Formula & Space group & Method & Theoretical E_gap [eV] & observed \\
\hline
PtAlO2 & P63/mmc & HSE06 & 0.00 & - \\
Ga2Se2S & Cc & HSE06 & 2.15 & - \\
Ta2Rh5Ge & Pbam & r2SCAN & 0.00 & - \\
NbVS4 & Cmm2 & HSE06 & 1.01 & - \\
BaTiO3 & C2/c & r2SCAN & 3.65 & BaTiO3 (P4mm): band gap 3.1 eV (single crystal) \\
Ag7Au4Sb & C2/m & HSE06 & 0.00 & - \\
Rb4U5O16Cl2 & P21/c & HSE06 & 3.45 & - \\
YCuTe2 & P2/m & HSE06 & 0.69 & YCuTe2 (low-temperature trigonal, P-3m1): band gap 0.6 eV (ceramic) \\